| Formula | Space group | System | Theory | Volume [Å³/atom] | experimental value |
|---|---|---|---|---|---|
| NiGe | P4/nmm, No. 129 | - | rVV10 | 13.8 | NiGe (Pnma): volume 13.40 Å³/atom (diffraction) |
| Cd3HgS3Te | Pmm2, No. 25 | - | Stillinger-Weber (force field) | 26.9 | - |
| Mo2Ru3Cu2Rh | Amm2 | - | PET-OMat-S (machine-learned potential) | 13.8 | - |
| Y3GaSe2 | Immm | +2% biaxial strain in the (001) plane | PBEsol | 24.2 | - |
| Ag3CeBi2 | P-3m1, No. 164 | - | r²SCAN | 25.0 | - |
| 3R-Lu2CCl2 | - | - | rVV10 | 20.5 | - |
| BaCaSiBi | Pmmm, No. 47 | - | PBEsol | 29.6 | - |
| BaLaV2O5 | P4/mmm | - | MACE-MPA-0 (machine-learned potential) | 14.3 | - |
| CaAuZn2Sn | I4mm | - | HISS | 21.7 | - |
| IrPd | P4/mmm, No. 123 | - | PET-OMat-S (machine-learned potential) | 14.8 | - |
| MgZnO2 | R3m, No. 160 | - | vdW-DF | 12.8 | - |
| L10 MnAl | - | -0.8% biaxial strain in the (110) plane | PBEsol | 12.7 | - |
| LiO | P42/mnm, No. 136 | - | PET-MAD-S 1.6+D3(BJ) (machine-learned potential) | 9.4 | LiO (P63/mmc): volume 8.37 Å³/atom (diffraction) |
| Cs2Al2Sb2S | C2/m, No. 12 | - | r²SCAN | 34.3 | - |
| MgLiVO4 | Cmcm, No. 63 | - | r2SCAN+D3(BJ)-ATM | 10.6 | volume 10.80 Å³/atom (293 K, diffraction) |
| Y2NiAg | Amm2, No. 38 | - | r2SCAN+rVV10 | 22.0 | - |
| SrLa2Cu | P4mm | - | PBEsol | 30.9 | - |
| TiTaCu | P4/nmm, No. 129 | at 9 GPa | HSE06 | 14.8 | - |
| SrMgZnGa2 | I-4m2, No. 119 | - | PET-MAD-S 1.6 (machine-learned potential) | 21.9 | - |
| GaAl2PAs2 | Imm2, No. 44 | - | PET-OMAD-S (machine-learned potential) | 22.0 | - |
| KNdTe2 | R-3m | - | SevenNet-l3i5 (machine-learned potential) | 38.2 | volume 36.97 Å³/atom (diffraction) |
| LaPtSi3 | I4mm, No. 107 | - | r2SCAN+SOC | 18.3 | - |
| HfTh2O3I6 | Cm, No. 8 | - | LDA | 25.7 | - |
| ThOsH6 | R-3m, No. 166 | at 6 GPa | PBEsol | 7.9 | - |